Calculated properties

We ran GFN1-xTB (tight binding) on monoclinic ordered Ge0.25Si0.75 (Cm, no. 8) ([100] axis strained uniaxially by +1%) and found that its volume is 23 Å³ per atom.
When hexagonal Cu4MgGa (P-6m2, no. 187) (P = 10 GPa) is calculated with r2SCAN meta-GGA, the volume is 12 Å³ per atom.
When rhombohedral ordered In0.5Ga0.5Se (R3m, no. 160) is calculated with DFT-LDA, the volume is 26 Å³ per atom.
We ran MACE-MPA-0+D3(BJ) (machine-learned potential) on rhombohedral InTe (R3m, no. 160) and found that its volume is 35 Å³ per atom. Experiment gives InTe (Fm-3m) a volume of 29.22 Å³/atom (diffraction).